DFT results

We ran DFT-PBEsol on TiCu [P4/mmm] and found that its average electron speed at the Fermi level is 2.755 10⁵ m/s and its highest spin moment of any atom is 0.495 μ_B.
We ran PBE+D3(BJ) on WMoSSe3 [P3m1] and found that its unit-cell parameter a is 3.247 angstrom, its unit cell dimension c is 12.58 angstrom, its calculated density is 7.936 g/cm^3 and its avg. NN distance r_NN is 2.491 angstrom.
We ran DFT-PBE on HfNbO₄ [P2₁/m] and found that its ⟨d⟩ from the Nb site to its 4 NNs is 2.083 angstrom.
When willemite-II trisilicon tetranitride is calculated with PW91, the volume per atom is 9.8 Å^3/atom. As measured, Si3N4 (P63/m) has a volume of 10.39 Å³/atom (200 K, diffraction).
When Ta₃VO₁₀ [Pm] ((001) in-plane biaxial strain of -3%) is calculated with PBE+U, the computed electronic band gap is 1.83 eV.
We ran DFT-r2SCAN on Hf₃GeO₈ [Cmmm] (pressurized to 6 GPa) and found that its longest center-to-vertex distance in the O coordination polyhedron is 2.526 angstrom and its relative volume variation is -2.155 %.
We ran PET-OMat-S (machine-learned potential) on TiWRuAg [P4mm] (remark: without LO-TO splitting) and found that its ω_max(Γ) is 254 1/cm.
We ran DFT-r2SCAN on WTiV2O8 [Pm] and found that its density of states N(E) averaged over approximately E_F ± 0.4 eV is 0.296 states/eV per atom, its spin polarization near the Fermi level is 79.96 % and its highest spin moment of any atom is 1.639 μ_B.
When Ho₃Co₃Ge₄ [I-43d] is calculated with DFT-PBE, the unit-cell parameter a is 9.017 angstrom.
When Ti₂MoC₂Si [P6₃mc] is calculated with DFT-PBE, the volume per atom is 11.9 Å^3/atom.
We ran SCAN on MnCdO₂ [P4/mmm] (remark: not the ground state) and found that its computed electronic band gap is 0.00 eV.
When wurtzite gallium monophosphide [P6₃mc] (uniaxially strained by +1.6% along [11-20]) is calculated with DFT (LDA) (remark: doubtful), the electron effective mass is 0.17 m_0. In experiments on unstrained GaP (F-43m), the electron mass is 0.254 m_e.
When HfZrSi₂Se₈ [Pmm2] (pressurized to 7.5 GPa) is calculated with DFT-PBEsol, the density of states N(E) averaged over approximately E_F ± 0.4 eV is 0.279 states/eV per atom.
When KYGa2Sb2 [Pmm2] (at 4.5 GPa) is calculated with DFT-PBE, the longest center-to-vertex distance in the Ga coordination polyhedron is 2.714 angstrom and the relative volume variation is -12.82 %.
When HfNb₃Se₈ [Cmmm] is calculated with MACE-MPA-0 (machine-learned potential), the minimum optical phonon frequency ω_min at the Γ point (imaginary modes negative) is 11.66 1/cm.
We ran PBE+D3(BJ) on GaBiTe₄ [P2/m] and found that its volume per atom is 29.7 Å^3/atom.
When Co4NiSi10 [I4/mmm] is calculated with DFT-PBE, the density of states N(E) averaged over approximately E_F ± 0.4 eV is 0.278 states/eV per atom.
When In₂GaAlSbAs₃ [Cm] is calculated with PBEsol+D3(BJ) (remark: doubtful: it includes the strain energy of another functional's geometry), the ΔH_f is -0.12 eV atom⁻¹.
We ran PET-OMat-S (machine-learned potential) on TiTa [P3m1] (pressurized to 3 GPa) and found that its volume per atom is 17.7 Å^3/atom.
When tungsten digermanide (WGe₂) [I4/mmm] is calculated with DFT-PBE, the volume per atom is 15.6 Å^3/atom.
When Si₂CGe [I-42d] (under biaxial strain of +2% in the (001) plane, other dimensions fixed) is calculated with GLLB-SC, the electron effective mass is 0.27 m_0.
When TiWSi₄ [F222] ((001) in-plane biaxial strain of -1.6%) is calculated with DFT-PBEsol, the density of states N(E) averaged over approximately E_F ± 0.2 eV is 0.330 states/eV per atom, the E_strain is 8.071 meV per atom and the mean in-plane normal stress in the tension-positive convention is -5.906 GPa.
When TaTi₄C₅ [R-3m] is calculated with DFT-PBEsol, the volume per atom is 10.1 Å^3/atom.
When Ba₂SrZr₃O₉ [Amm2] is calculated with DFT-r2SCAN (remark: doubtful: it includes the strain energy of another functional's geometry), the ΔH_f is -3.63 eV atom⁻¹.